When O4RbTaTl2 (Cm, #8) is calculated with SevenNet-l3i5 (machine-learned potential), the minimum optical phonon frequency ω_min at the Γ point (imaginary modes negative) is 19.87 1/cm.

When Ca2MgRu2 (Immm, #71) is calculated with PBEsol+DMFT, the maximum PM-phase persistent d-shell moment is 0.070 μB, the instantaneous d-shell moment (maximum over sites) is 1.348 μB and the quasiparticle mass enhancement is 1.133.

We ran vdW-DF2 on LaCuOS (Cmme) and found that its calculated direct gap Eg,dir is 1.691 eV. Experimentally, LaCuOS (ZrCuSiAs type, P4/nmm) has a band gap of 3.1 eV (direct).

We ran HSE06 on hexagonal Mn3Ge (P63/mmc) (+2.4% biaxial strain in the (0001) plane) and found that its total magnetic moment per atom is 3.17 Bohr magnetons per atom. As measured, unstrained Mn3Ge (D0_22, I4/mmm) has a saturation moment per atom of 0.23 μB (298 K, composition Mn3.4Ge).

When SrMgPdGe2 (I-4m2) (+4.5% shear strain between [100] and [001]) is calculated with HSE03, the calculated electronic band gap is 0.00 eV.

We ran r2SCAN on AgBa2Cu (R3m, #160) (-1% biaxial strain parallel to (11-20)) and found that its a is 4.610 Å, its lattice constant c is 24.87 Å, its density ρ is 4.814 g cm⁻³, its mean nearest-neighbor separation is 3.018 Å, its shortest bond length from Ba to its first coordination sphere is 3.374 Å and its d_max from Ba to its first coordination shell is 3.421 Å.

We ran HSE06 on CaMnC2O6 (R-3) and found that its formation energy per atom is -2.06 eV atom⁻¹.

We ran revTPSS on Ba2H6Os (Fm-3m, #225) and found that its formation energy per atom is -0.51 eV atom⁻¹.

We ran TPSSh on Cd6SeTe5 (Cm, #8) (+2.25% biaxial strain parallel to (010)) and found that its calculated direct gap Eg,dir is 1.066 eV.

When HfSiO4 (I41/amd) is calculated with PBEsol, the bulk modulus B0 is 235 GPa.

We ran LDA on Al2Au2CuTi2Zn (P-4m2, #115) and found that its near-Fermi-level density of states (DOS, window half-width ≈ 0.2 eV) is 0.730 states/eV per atom.

When CuHfZr2 (P4/mmm, #123) is calculated with PBEsol, the minimum optical phonon frequency ω_min at the Γ point (imaginary modes negative) is 94.27 1/cm.

We ran r2SCAN on Ga2S2Se (Imm2, #44) and found that its minimum optical phonon frequency ω_min at the Γ point (imaginary modes negative) is 51.74 1/cm, its lattice thermal conductivity at 300 K, averaged over x, y and z is 11.01 W m⁻¹ K⁻¹ and its orientation-averaged phonon thermal conductivity at 300 K for isotopically pure material is 11.40 W m⁻¹ K⁻¹.

When PTeTi (Immm, #71) is calculated with PET-OMat-S (machine-learned potential) (remark: without LO-TO splitting), the highest-frequency Γ mode without LO–TO splitting is 288 1/cm.

We ran B1WC on Ca2Al7GaO14 (P1) and found that its calculated electronic band gap is 5.40 eV.

We ran r2SCAN on Bi2Ca4O (I4/mmm, #139) and found that its calculated electronic band gap is 1.19 eV.

We ran PBEsol+SOC on Fe5Nb (F-43m, #216) (at p = 6 GPa) and found that its calculated electronic band gap is 0.00 eV.

When Hf3Se5Te (P31m, #157) is calculated with rev-vdW-DF2, the Voigt–Reuss–Hill shear modulus is 22.75 GPa, the E_VRH is 55.39 GPa, the single-crystal elastic constant C11 is 112.2 GPa, the single-crystal elastic constant C12 is 22.79 GPa and the single-crystal elastic constant C13 is 9.10 GPa.

We ran PET-MAD-S 1.6 (machine-learned potential) on MgS2SeZn2 (I-4m2, #119) (remark: without LO-TO splitting) and found that its highest-frequency Γ mode without LO–TO splitting is 366 1/cm.

When LaBrI2 (P21/m) is calculated with PBEsol, the static relative permittivity is 10.2.

When Au3BrSe3Te (R3m, #160) is calculated with r2SCAN, the formation energy per atom is 0.00 eV atom⁻¹.

When antiperovskite HLi3S is calculated with PET-OMat-S (machine-learned potential), the formation energy per atom is -0.93 eV atom⁻¹.

We ran HSE12s+SOC on Co2Cu2In2TiZr (P-4m2, #115) (-0.8% biaxial strain parallel to (110)) and found that its near-Fermi-level density of states (DOS, window half-width ≈ 0.2 eV) is 0.409 states/eV per atom, its E_strain is 1.025 meV/atom and its avg. in-plane stress (+ = tension) is -1.283 GPa.

We ran mTASK on C-type lutetium pyrosilicate (ε_biax = +3% in the (100) plane, all other strains zero) and found that its calculated electronic band gap is 7.86 eV. In the lab, unstrained Lu2Si2O7 (C2/m) shows an optical gap of 7.15 eV (10 K, exciton peak in synchrotron VUV luminescence excitation).

We ran r2SCAN on CaO2Zn (R-3m, #166) and found that its hole effective mass (harmonic mean over directions) is 1.303 m_0.

We ran optB86b-vdW on LaPtSb (Cmcm, #63) and found that its calculated electronic band gap is 0.00 eV.

We ran rVV10 on As2Bi4Se3 (P-3m1, #164) (uniaxial [1-100] strain of -1%) and found that its E_strain is 0.646 meV/atom and its uniaxial stress σ (positive in tension) is -0.703 GPa.

We ran SevenNet-0 (machine-learned potential) on Ta3Pd2 (I4/mmm) (+1% biaxial strain in the (001) plane) (remark: without LO-TO splitting) and found that its highest-frequency Γ mode without LO–TO splitting is 177 1/cm.

When MgNiO2 (P4/mmm, #123) is calculated with r2SCAN+rVV10, the formation energy per atom is -2.09 eV atom⁻¹.

We ran PBEsol on 2H-gallium antimonide and found that its Voigt–Reuss–Hill shear modulus is 30.06 GPa, its E_VRH is 75.32 GPa, its energy relative to zinc blende is 13.00 meV/atom, its νH is 0.253, its Vickers hardness (empirical model) is 4.538 GPa and its longitudinal wave speed cL in a polycrystal is 4.038 km s⁻¹. When GaSb (F-43m) is measured, the Young's modulus is 85 GPa (polycrystal, 298 K), the Poisson's ratio is 0.248 (isotropic average of measured elastic constants), the Knoop hardness is 4.39 GPa (single crystal) and the longitudinal speed of sound is 4.26 km/s (298 K). When GaSb (phase not stated) is measured, the shear modulus is 34.2 GPa (isotropic average).

We ran r2SCAN on PdPt5 (Cmmm, #65) and found that its cell volume per atom is 15.2 Å³/atom.

When scheelite-type lutetium orthovanadate is calculated with DD-RSH-CAM+SOC, the calculated electronic band gap is 5.53 eV. In the lab, LuVO4 (I41/amd) shows a band gap of 3.8 eV (single crystal).